{"compound": "monoclinic LaCoN3", "space_group": "C2/m, no. 12", "method": "PET-MAD-S 1.6+D3(BJ) (machine-learned potential)", "V/N [A^3/atom]": 15.0}
{"compound": "monoclinic MoGe2O6", "space_group": "C2/c, no. 15", "method": "DFT-PBEsol", "V/N [A^3/atom]": 13.4}
{"compound": "CuSiP2", "space_group": "I-42d", "method": "DFT-PBEsol", "V/N [A^3/atom]": 17.5}
{"compound": "monoclinic Ca5MnP4", "space_group": "Cm, no. 8", "method": "DFT-r2SCAN", "remark": "not the ground state", "V/N [A^3/atom]": 24.3}
{"compound": "tetragonal Ca2AgCu4As3", "space_group": "P-4m2, no. 115", "method": "DFT-PBEsol", "V/N [A^3/atom]": 17.3}
{"compound": "Sc2Ir6B", "space_group": "Fm-3m", "method": "PET-OMAD-S (machine-learned potential)", "V/N [A^3/atom]": 14.1}
{"compound": "tetragonal Y2ZrSb3", "space_group": "I4/mmm, no. 139", "method": "MACE-MPA-0 (machine-learned potential)", "V/N [A^3/atom]": 28.0}
{"compound": "rhombohedral Pb3CdTe4", "space_group": "R-3m, no. 166", "method": "DFT-r2SCAN", "V/N [A^3/atom]": 33.1}
{"compound": "orthorhombic ordered V2Al0.75Ga0.25", "space_group": "Immm, no. 71", "method": "DFT-PBEsol", "V/N [A^3/atom]": 13.7}
{"compound": "monoclinic ordered Zn0.25Hg0.75Se", "space_group": "Cm, no. 8", "method": "DFT-HSE06", "V/N [A^3/atom]": 27.8}
{"compound": "tetragonal SmRuGe", "space_group": "P4/nmm, no. 129", "method": "DFT-PBEsol", "V/N [A^3/atom]": 20.4, "observed": "SmRuGe (Pnma): volume = 19.11 Å³/atom (diffraction)"}
{"compound": "tetragonal Sr6Sb3O2", "space_group": "I4/mmm, no. 139", "method": "DFT-PBEsol", "V/N [A^3/atom]": 29.2}
{"compound": "tetragonal MgYSn2", "space_group": "I4/mmm, no. 139", "method": "MACE-MPA-0 (machine-learned potential)", "V/N [A^3/atom]": 25.2}
{"compound": "monoclinic MgSc4AgZn2", "space_group": "C2/m, no. 12", "method": "DFT-r2SCAN", "V/N [A^3/atom]": 19.9}
{"compound": "tetragonal ordered Cd0.2Hg0.8Te", "space_group": "I-4m2, no. 119", "method": "PET-OMAD-S+D3(BJ) (machine-learned potential)", "V/N [A^3/atom]": 33.3}
{"compound": "tetragonal Ba2SrPbO5", "space_group": "P-42m, no. 111", "method": "DFT-PBEsol", "V/N [A^3/atom]": 19.9}